First-principles data

Crystal; Space group; Case; Method; Volume [Å3/atom]; experiment
IrSn4; Ccce; -1.2% biaxial strain in the (010) plane; GGA-PBEsol; 22.4; unstrained IrSn4 (I41/acd): volume 22.66 Å³/atom (diffraction)